compound & space group & system & theory & remark & average volume per atom [Å^3/atom] & observed \\
\hline
gold & - & at 4 GPa & EAM (force field) & - & 17.5 & Au (Fm-3m) at ambient pressure: volume = 16.96 Å³/atom (diffraction) \\
GaAlP2 & P3m1 & -2% uniaxial strain along [11-20] & GFN1-xTB (tight binding) & - & 21.7 & - \\
GaAlNP & P3m1 & - & DFT (PBEsol) & - & 15.4 & - \\
Zr3Ge3N8 & R3 & - & SevenNet-l3i5 (machine-learned potential) & doubtful: it relaxed to a cell whose proportions differ from the given one's by over 8% & 12.9 & - \\
Nb2 O8 Pb3 & C2, #5 & - & PBE+U & - & 17.0 & - \\
TaWN2 & Pmm2 & -0.75% biaxial strain in the (001) plane & r2SCAN meta-GGA & - & 10.4 & - \\
CsCl-type TiCu & - & - & vdW-DF-cx & - & 14.2 & TiCu (P4/mmm): volume = 14.08 Å³/atom (diffraction) \\
cassiterite (tin dioxide) & - & - & DFT (PBEsol) & - & 12.2 & volume = 11.91 Å³/atom (diffraction) \\
As2 Pb1 S4 & Pnma, #62 & -2.25% uniaxial strain along [001] & DFT (PBE) & - & 23.4 & unstrained As2 Pb1 S4 (Pnma): volume = 23.16 Å³/atom (diffraction) \\
Cs3BrI2 & C2/m & at 6 GPa & DFT (PBEsol) & - & 34.3 & - \\
In3GaAs4 & R3m & - & MACE-MPA-0 (machine-learned potential) & - & 28.3 & - \\
Nb1 Si5 Ta2 Ti2 & R3m, #160 & - & DFT (PBE) & - & 16.8 & - \\